Simulation summary

Calculations on Ti₂Bi₅S₁₂ (No. 12) with r²SCAN yield a volume of 24 Å³ per atom.
With HSE06, we obtain for D023 Pd₃In (biaxially strained by -2% in the (100) plane) a volume of 16 Å³ per atom.
With LDA, we obtain for Mg₂SiSe₄ (No. 227) (under an applied pressure of 1.5 GPa) a volume of 21 Å³ per atom.
Calculations on WPt3In2 (P4/mmm) with SCAN+rVV10 yield a volume of 16 Å³ per atom.
With HSE06, we obtain for Ta₂NbN₃ (No. 38) a volume of 11 Å³ per atom.
Calculations on CsRbTl₂Hg₂S₄ (No. 3) (biaxially strained by +1% in the (001) plane) with PET-OMat-S (machine-learned potential) yield a volume of 39 Å³ per atom.
With MS-B86bl, we obtain for potassium diiodoaurate(I) (No. 12) a volume of 63 Å³ per atom.
Calculations on TlCl₂Br (No. 8) (under an applied pressure of 4.5 GPa) with r²SCAN+rVV10 yield a volume of 25 Å³ per atom.
With r²SCAN, we obtain for Ba₂CaO₃ (No. 71) a volume of 19 Å³ per atom.
With r²SCAN, we obtain for SrMgBiH (No. 129) a volume of 24 Å³ per atom.
Calculations on Ba₂Y₂O₅ (No. 12) (-3% strain applied along the [100] axis) with r²SCAN yield a volume of 17 Å³ per atom.
Calculations on dilithium oxide (No. 62) (+1.6% strain applied along the [100] axis) with rigid-ion Morse (force field) yield a volume of 8 Å³ per atom. As measured, unstrained Li2O (Fm-3m) has a volume of 8.23 Å³/atom (diffraction).
With PET-OMat-S (machine-learned potential), we obtain for Cs₃RbBr₄ (No. 65) a volume of 49 Å³ per atom.
With PBEsol, we obtain for Bi2O2S (Pnnm) (at 12 GPa) a volume of 16 Å³ per atom.
With PBEsol, we obtain for sodium hydride (No. 194) a volume of 14 Å³ per atom. In the lab, NaH (Fm-3m) shows a volume of 14.53 Å³/atom (diffraction).
With SOGGA, we obtain for Ag₂Ga₂Se₃Te (No. 5) a volume of 25 Å³ per atom.
Calculations on MgCdTe₂ (No. 160) (-2% strain applied along the [0001] axis) with r²SCAN yield a volume of 34 Å³ per atom.
With LDA, we obtain for BaMgAg₂ (No. 166) a volume of 26 Å³ per atom.
With LAK, we obtain for ZrIr₂Li (No. 123) a volume of 16 Å³ per atom.
With SevenNet-0 (machine-learned potential), we obtain for SnPbGe₃Si₃ (No. 6) (biaxially strained by -1.6% in the (001) plane) a volume of 26 Å³ per atom.
With PBEsol, we obtain for V3Pd2 (I4/mmm) a volume of 14 Å³ per atom.
Calculations on LaIrZn (No. 187) (+1.6% strain applied along the [11̄00] axis) with rev-vdW-DF2 yield a volume of 22 Å³ per atom.
With rVV10, we obtain for zirconium trisulphide (No. 11) (+1.5% strain applied along the [010] axis) a volume of 22 Å³ per atom.
With HSE12s, we obtain for Ti₃MoCuNi (No. 139) a volume of 15 Å³ per atom.